Calculated properties

Compound & Space group & Case & Method & Remark & Result & experiment \\
\hline
HfCl$_{4}$ & #13 & +0.5% uniaxial strain along [001] & HSE06@PBE & - & calculated energy gap 5.36 eV & - \\
Cu$_{2}$CdSnO$_{4}$ & #162 & - & DFT-LDA & doubtful: it includes the strain energy of another functional's geometry & energy relative to the ordered P$\bar{3}$m1 structure -214.7 meV atom⁻¹ & - \\
Co$_{4}$HfZrSi$_{4}$ & #12 & +2% uniaxial strain along [100] & DFT (PBE) & - & cell volume per atom 13.6 Å^3/atom & - \\
cubic elpasolite Rb$_{2}$KVF$_{6}$ & - & -1.2% uniaxial strain along [111] & PET-OMat-S (machine-learned potential) & - & cell volume per atom 18.5 Å^3/atom & unstrained Rb2KVF6 (Fm-3m): volume 17.36 Å³/atom (diffraction) \\
GeSi$_{3}$ & #115 & - & LAK & - & cell volume per atom 21.2 Å^3/atom & - \\
SrCaZr$_{2}$O$_{6}$ & #123 & - & HSE06 hybrid DFT & - & calculated direct band gap 4.894 eV & - \\
LiTi2S4 & Fd-3m & - & TPSS & - & calculated energy gap 0.00 eV & - \\
ZrSnO$_{4}$ & #65 & -3% biaxial strain in the (010) plane, other dimensions held & DFT (PBE) & - & calculated energy gap 2.70 eV & - \\
Cu$_{3}$FeSi$_{4}$ & #146 & at 7.5 GPa & DFT (PBE) & - & DOS near E$_{F}$ (about ±0.2 eV) 0.413 states/eV per atom & - \\
GaAl$_{3}$O$_{6}$ & #8 & - & DFT-LDA & - & cell volume per atom 9.4 Å^3/atom & - \\
Ga$_{6}$AlAs$_{3}$Sb$_{4}$ & #160 & - & PET-OMat-S (machine-learned potential) & - & elastic constant C$_{44}$ 27.23 GPa; ν (Hill average) 0.247; empirical-model Hv 4.565 GPa; aggregate compressional wave velocity V$_{P}$ 4.236 km/s; polycrystalline transverse sound velocity 2.457 km/s; Debye temperature (elastic) 269.2 K & - \\
willemite-II Si$_{3}$N$_{4}$ & #220 & - & PET-MAD-S 1.6+D3(BJ) (machine-learned potential) & - & energy difference ΔE with respect to the P63/m phase 82.67 meV atom⁻¹ & - \\
V$_{3}$B$_{4}$ & #71 & -1.6% biaxial strain in the (001) plane & MACE-MPA-0 (machine-learned potential) & - & cell volume per atom 8.4 Å^3/atom & unstrained V3B4 (Immm): volume 8.52 Å³/atom (diffraction) \\
MnBr$_{2}$ & - & free-standing 2D crystal & r2SCAN meta-GGA & - & maximum spin magnetic moment on a single atom 4.523 μ_B & - \\
HfWN$_{2}$ & #187 & +3% biaxial strain in the (0001) plane & DFT (PBE) & - & DOS near E$_{F}$ (about ±0.2 eV) 0.379 states/eV per atom; average band velocity magnitude at E$_{F}$ 3.073 10⁵ m/s & - \\
LaLuAl$_{2}$O$_{6}$ & #44 & - & HSE06 hybrid DFT & - & calculated energy gap 6.11 eV & - \\
Mn3PtO & P-4m2 & on the lattice of Mn3PtN & r2SCAN meta-GGA & - & mean NN distance 2.136 angstrom; ⟨d$_{NN}$⟩ (O site, 6-fold coordination) 1.987 angstrom & - \\
stannite Cu$_{2}$ZnSnS$_{4}$ & - & +1.5% uniaxial strain along [001] & DFT (PBE) & - & average lateral strain -0.556 % & - \\
AgCu3O2 & Cmce & +2% uniaxial strain along [100], other dimensions held & DFT (PBEsol) & - & strain-induced change in total energy 1.527 meV atom⁻¹; axial stress under uniaxial loading (tensile positive) 2.047 GPa & - \\
YNbO$_{4}$ & #115 & - & DFT (PBE) & doubtful & electron effective mass m* 0.63 mₑ & - \\
TlScTe$_{2}$ & #123 & - & HSE06 hybrid DFT & - & calculated energy gap 0.00 eV & - \\
Cd2SeTe & P3m1 & -0.8% biaxial strain in the (0001) plane & bond-order (force field) & - & cell volume per atom 30.4 Å^3/atom & - \\
AlB$_{7}$N$_{8}$ & #187 & at 3 GPa & PET-OMAD-S+D3(BJ) (machine-learned potential) & - & cell volume per atom 9.1 Å^3/atom & - \\
HfZrSn$_{2}$S$_{8}$ & #6 & - & PBE+D3(BJ) & - & a-axis length 8.553 angstrom; lattice parameter b 3.641 angstrom; length of lattice vector c 8.645 angstrom; volumetric mass density 4.730 g/cm3; mean NN distance 2.543 angstrom; angle β between the conventional lattice vectors a and c 95.12 degrees & - \\
Zn$_{4}$SSe$_{2}$Te & #6 & - & DFT (PBEsol) & - & K$_{0}$ 63 GPa & - \\
Mg$_{2}$Cd$_{3}$Hg$_{3}$O$_{8}$ & #6 & - & SevenNet-l3i5 (machine-learned potential) & - & min. optical phonon freq. at Γ (imag. as negative) 16.41 cm^-1 & - \\
Cs$_{2}$GeCl$_{3}$I$_{3}$ & #160 & - & r2SCAN meta-GGA & - & calculated direct band gap 0.477 eV & - \\
Mo$_{3}$P & #121 & -3.6% biaxial strain in the (001) plane & r2SCAN meta-GGA & - & a-axis length 9.452 angstrom; length of lattice vector c 5.003 angstrom; volumetric mass density 9.476 g/cm3; mean NN distance 2.411 angstrom; d$_{min}$(P–first shell) 2.383 angstrom; distance from phosphorus to the furthest atom in its first coordination sphere 2.572 angstrom & unstrained Mo3P (α-V3S type, I-42m): a = 9.794, c = 4.827 Å, density 9.07 g/cm³ (298 K) \\
W$_{3}$MoS$_{8}$ & #44 & - & PBE+D3(BJ) & - & reciprocal of the direction-averaged inverse hole effective mass 0.660 mₑ & - \\
ferroelectric LiNbO$_{3}$ & #161 & - & DFT (PBE) & doubtful: it includes the strain energy of another functional's geometry & energy difference ΔE with respect to the C2/m phase -38.92 meV atom⁻¹ & - \\
PtNi$_{3}$GeSi$_{3}$ & #6 & -1.5% uniaxial strain along [001] & DFT-LDA & - & DOS near E$_{F}$ (about ±0.2 eV) 0.311 states/eV per atom & - \\
LiAg$_{2}$Al & #123 & P4/mmm order with 67% unlike pairs & r2SCAN meta-GGA & - & cell volume per atom 15.5 Å^3/atom & LiAg2Al (Fm-3m): volume 15.74 Å³/atom (diffraction) \\